* monoclinic Nb₅LiO₈ in P2₁/c: DFT-r2SCAN average volume per atom 13 Å³ per atom
* orthorhombic VCaO₃ in Pnma, (120) surface plane: r²SCAN+U+rVV10 work function Φ 4.4 eV
* cubic CoFe₇ in Im3̄m: DFT-r2SCAN average volume per atom 12 Å³ per atom
* hexagonal magnesium boron nitride (Mg₃BN₃) in P6₃/mmc, neutral V(N), μ_N at the N-rich limit: DFT-r2SCAN formation energy E_f 3.9 eV
* tetragonal Al₈Ga₇Ag₁₆SbS₃₂ in I4̄: r²SCANh magnetization M 0.0 μB per atom
* WGe2 in Pnma, (102) surface: DFT-r2SCAN molecular N₂ adsorption energy (DFT, r2SCAN) -0.48 eV
* cubic MnCa₂₆F₅₄ in Fm3̄m: DFT-HSE06 computed band-gap energy 7.3 eV
* rhombohedral Sb₂Se₂S in R3̄m: DFT-HSE06 computed E_g^dir 0.13 eV, computed energy gap including spin-orbit interaction 0.00 eV [expt.: Sb2Se2S (alloy, Pnma): band gap = 1.25 eV (nanostructure, optical absorption)]
* tetragonal Sn₂AgSc in P4/mmm: DFT-r2SCAN density ρ 7.50 g/cm³, formation energy ΔE_cp relative to the most competing phases 55 meV/atom, atomisation energy per atom 3.67 eV per atom, density of states at the Fermi level 0.44 per eV per atom
* V5Te8 in C2/m: r²SCAN+rVV10 Wulff shape elongation 1.43, Wulff shape flatness 2.08, area fraction of the dominant facet family in the Wulff shape 55 %, area-weighted mean surface energy from the Wulff construction 0.33 J/m², formation energy at a particle size of 5 nm -0.340 eV per atom
* orthorhombic HfMnCuSe₄ in Imma: DFT-r2SCAN computed band-gap energy 0.0 eV
* Zr2N in P42/mnm: DFT-r2SCAN density ρ 6.74 g/cm³, formation energy ΔE_cp relative to the most competing phases -35 meV/atom, atomisation energy per atom 6.76 eV per atom, density of states at the Fermi level 0.44 per eV per atom